Calculated properties

HSE predicts that Ti4N2O5 (I4cm) (remark: without LO-TO splitting) has a top optical phonon of 801 cm-1. rVV10 gives TiZr₂S₂Se₄ (P3m1) (at 0.5 GPa) a bulk modulus of 40 GPa. r²SCAN predicts that Ag2Ga2Se3S (Fmm2) has a volume of 21.3 Å³/atom. LDA gives CdI2-type hafnium disulphide (+2% uniaxial strain along [0001], other dimensions held) a hole mass (harmonic mean over directions) of 0.339 m_e. EAM (force field) gives TaCoNi₂ (I4/mmm) a lowest optical phonon at the zone centre (negative if imaginary) of 160.6 cm⁻¹. GGA-PBEsol predicts that UReB₄ (Cmmm) has an energy of formation of -0.55 eV/atom. GGA-PBEsol gives SrMnZnAs (P4/nmm) a density of 5.667 g/cm³, a mean distance to the nearest neighbour of 2.628 Å, a lattice constant a of 3.769 Å, a lattice constant c of 11.67 Å and a mean distance from the As site to its 4 nearest neighbours of 2.387 Å. SevenNet-l3i5 (machine-learned potential) predicts that BaSr₃Au₄Pb₄ (C2/m) has a bulk modulus of 37 GPa. r²SCAN predicts that SnGe₄S₃Te₂ (R3m) (+2.4% biaxial strain in the (0001) plane, other dimensions held) has a mean distance to the nearest neighbour of 2.706 Å, a shortest distance from S to its first shell of neighbours of 2.603 Å and a longest distance from S to its first shell of neighbours of 3.190 Å. HISS gives V₄Mn (I4/m) a calculated band gap of 0.00 eV. GGA-PBEsol predicts that CoCd₂ (Fddd) has a density of states within about 0.4 eV of the Fermi level of 0.722 states/eV per atom, a spin polarisation near the Fermi level of -44.01 % and a largest spin moment on one atom of 1.174 μB. r²SCAN+rVV10 predicts that molybdic oxide (Cmcm) has an energy of formation of -2.05 eV/atom. Experimentally, MoO3 (molybdite, Pnma) has a formation enthalpy of -745.2 kJ/mol (298.15 K). r²SCAN gives YLu₂Hg₃ (P4/mmm) a volume of 24.3 Å³/atom. r²SCAN+rVV10 gives Bi₂TeO₆ (Cmce) (at 9 GPa) a hole mass (harmonic mean over directions) of 3.585 m_e and a median energy of the optical transitions of 7.588 eV. MACE-MPA-0 (machine-learned potential) predicts that Cr₅Ir (P4/mmm) has an energy of formation of 0.03 eV/atom. LDA gives SrBi2S4 (R-3m) (on the lattice of CaBi2S4) a bulk modulus of 74 GPa. GGA-PBEsol gives La₂Co (R3̄m) a volume of 27.6 Å³/atom. rVV10 gives C₃H₈ClNO₄ (P2₁/c) (at 4 GPa) a volume of 7.8 Å³/atom. In the lab, C3H8ClNO4 (P21/c) at ambient pressure shows a volume of 9.71 Å³/atom (293 K, diffraction). GGA-PBEsol gives ZrTa₅B₆ (C2/m) (-1% biaxial strain in the (001) plane) a calculated band gap of 0.00 eV. r²SCAN predicts that PdAl₂ (Fm3̄m) (-1.5% biaxial strain in the (110) plane) has a density of states within about 0.2 eV of the Fermi level of 0.365 states/eV per atom, a mean Fermi velocity of 11.04 10⁵ m/s, an energy relative to the unstrained cell of 3.864 meV/atom and a mean in-plane stress, positive in tension of -2.678 GPa. EAM (force field) gives Fe₅Pt₄Co (P4/mmm) a lowest optical phonon at the zone centre (negative if imaginary) of 44.10 cm⁻¹. r²SCAN predicts that NbSeSH (R3m) (-3% uniaxial strain along [11-20]) (remark: doubtful) has a mean electron mass of 0.66 m_e. HSE06+BSE gives magnesium dicarbide (P4₂/mnm) (-0.8% biaxial strain in the (001) plane) a binding energy of the lowest direct exciton of 0.485 eV, a reflectance at 589 nm of 12.78 % and a refractive index at 589 nm of 2.113. PET-OMat-S (machine-learned potential) gives TaPd₂ (Immm) a volume of 15.9 Å³/atom. Measurements on it find a volume of 15.36 Å³/atom (diffraction). r²SCAN+rVV10 predicts that ZrW₂PtS₈ (P3m1) has an energy of formation of -0.85 eV/atom. r²SCAN predicts that Y₂Zn₂In (P4/mbm) has a lattice constant a of 7.220 Å, a lattice constant c of 4.350 Å, a density of 6.201 g/cm³ and a mean distance to the nearest neighbour of 2.784 Å. rev-vdW-DF2 gives CeHI₂ (P6₃/mmc) a density of 5.784 g/cm³, a mean distance to the nearest neighbour of 2.799 Å, a lattice constant a of 4.123 Å, a lattice constant c of 15.40 Å and a mean distance from the Ce site to its 3 nearest neighbours of 2.381 Å. PET-OMat-S (machine-learned potential) predicts that Sn₂BiScSe₂S₃ (Cm) has an energy of formation of -0.75 eV/atom. r²SCAN gives BePb4SSe4 (I4/m) a mean electron mass of 0.23 m_e. GGA-PBEsol predicts that HfZrTi2O8 (Cm) (-2.4% biaxial strain in the (001) plane) has a mean electron mass of 1.05 m_e. r²SCAN gives UPtP₂ (P4/nmm) a density of states within about 0.2 eV of the Fermi level of 0.813 states/eV per atom, a spin polarisation near the Fermi level of 42.14 % and a largest spin moment on one atom of 1.720 μB. MACE-MPA-0 (machine-learned potential) gives Ni₃Ag₃Ga₂ (Pmmm) a lowest optical phonon at the zone centre (negative if imaginary) of 50.34 cm⁻¹.